PBEsol run on TaPt5 [Cmmm] finished: volume = 15.3 Å³ per atom
N12 run on strontium silver selenide (SrAg2Se2) [I4/mmm] (remark: without LO-TO splitting) finished: highest zone-center phonon frequency = 164 cm⁻¹
PBEsol run on yttrium palladium silicide (YPdSi2) [R-3m] finished: lowest optical phonon at the zone centre (negative if imaginary) = 136.8 cm⁻¹, resistivity from phonons at 300 K (in the basal plane) = 20.16 μΩ cm, resistivity from phonons at 300 K (along c) = 24.00 μΩ cm, electron-phonon coupling constant λ = 0.461, electrons' mean free path at 300 K = 7.763 nm
PBEsol run on Sr-Ag-Ga compound SrAg2Ga [R-3m], ε_[1-100] = +1.6%, uniaxial finished: lowest optical phonon at the zone centre (negative if imaginary) = 45.54 cm⁻¹
r2SCAN run on Cd3STe2 [Imm2], -2% (001) biaxial strain finished: calculated band gap = 0.94 eV
PET-OMAD-S (machine-learned potential) run on RhAsSe [P213] finished: shear modulus (Hill average) = 76.59 GPa, Young's modulus (Hill average) = 193.3 GPa, elastic constant C11 = 267.7 GPa, elastic constant C12 = 68.87 GPa, elastic constant C44 = 64.27 GPa, Poisson's ratio (Hill average) = 0.262
optB88-vdW run on Ta-W-Mo compound Ta3W2Mo [Cmm2] finished: volume = 16.9 Å³ per atom
PBEsol run on indium aluminum oxide (InAlO3) [R3m], (11-20) in-plane biaxial strain of -3.6%, no out-of-plane cell relaxation finished: energy relative to the unstrained cell = 44.03 meV/atom, mean in-plane stress, positive in tension = -18.73 GPa
HISS run on W-Co-Cu compound WCo2Cu [I4/mmm] (remark: doubtful: a missing or small moment may come from starting with too little spin, or none) finished: density of states within about 0.2 eV of the Fermi level = 0.363 states/eV per atom
HSE06 run on S2Se2SiSn [C2] (remark: doubtful) finished: mean electron effective mass = 0.99 electron masses
PBEsol run on Dy-Cu-Au compound Dy2CuAu [Fm-3m] finished: volume = 21.4 Å³ per atom
AM05 run on CoNi2Ga3 [P4/mmm], at 6 GPa finished: calculated band gap = 0.00 eV
HSE06+D3 run on indium bromide (InBr3) [C2/m] finished: volume = 32.7 Å³ per atom [lab value: volume 30.33 Å³/atom (diffraction)]
r²SCAN+rVV10 run on O2SSiZn [Pmc2_1], 4 GPa finished: volume = 11.6 Å³ per atom
PBEsol run on Au-Cu-Zn compound AuCuZn [P3m1] finished: formation energy = -0.11 eV per atom
PBEsol run on In5AsSb4 [I-4] finished: formation energy = -0.09 eV per atom